Calculated properties

## Cd2OSe (P4/nmm), with the lattice vectors of Ca2OSe
TPSS results
density of states N(E) averaged over approximately EF ± 0.2 eV: 0.212 states/eV per atom

## Cu2AlGaO4 (R-3m)
DFT-PBEsol results
CBM effective mass: 0.55 mₑ

## Ba3Sr3Pb2SbGe3 (C2)
DFT-r2SCAN results
minimum distance from Ge to its nearest neighbors: 2.883 angstrom
distance from Ge to its farthest first-shell neighbor: 2.902 angstrom

## AlAgGeS4 (I-4), uniaxial strain ∥ [001]: +1%
DFT-r2SCAN results
calculated electronic band gap: 2.6 eV

## CS14 (R-3m)
r²SCAN-L results
hole eff. mass (directional harmonic avg.): 3.305 mₑ

## PdCo3Fe (P21/m)
mBEEF results
density of states N(E) averaged over approximately EF ± 0.2 eV: 0.680 states/eV per atom
spin polarization near EF: -53.50 %
maximum atom-resolved spin moment: 3.051 μB

## ZrSeTe (C2)
vdW-DF2 results
calculated electronic band gap: 0.0 eV

## Zr2HfS2Se4 (P3m1), +1.5% biaxial strain in the (0001) plane
rVV10 results
energy relative to the unstrained structure: 4.524 meV/atom
mean in-plane stress (negative in compression): 1.928 GPa

## RhTi (P4/mmm)
DFT-PBEsol results
mean atomic volume: 14 Å3/atom
measured: volume = 14.60 Å³/atom (diffraction)

## SnCr3 (Pm-3n)
MACE-MPA-0 (machine-learned potential) results
GH: 34.82 GPa
Young's modulus (Voigt–Reuss–Hill average): 97.64 GPa
elastic stiffness c11: 248.7 GPa
elastic stiffness c12: 125.0 GPa
elastic stiffness c44: 23.23 GPa
isotropic Poisson ratio (VRH): 0.402

## CuPt7 (Fm-3m)
HSE12 results
calculated electronic band gap: 0.0 eV

## CaSrS2O8 (R-3)
DFT-PBEsol results
formation energy per atom: -2.3 eV/atom

## ordered Si0.5Sn0.5 (P63mc), +3% isotropic strain within the (0001) plane
WC results
mean atomic volume: 29 Å3/atom

## W4VSi3 (I4/mcm)
PET-OMAD-S (machine-learned potential) results
remark: without LO-TO splitting
maximum zone-center phonon frequency (no LO-TO splitting): 525 cm-1

## Re6Fe7 (R-3m)
DFT-PBEsol results
net spin moment: 0.5 μ_B/atom

## hexagonal Ni2Si
DFT-PBEsol results
formation energy per atom: -0.6 eV/atom
measured: Ni2Si (Pnma): formation enthalpy = -33.5 kcal/mol (298 K, listed as formation energy)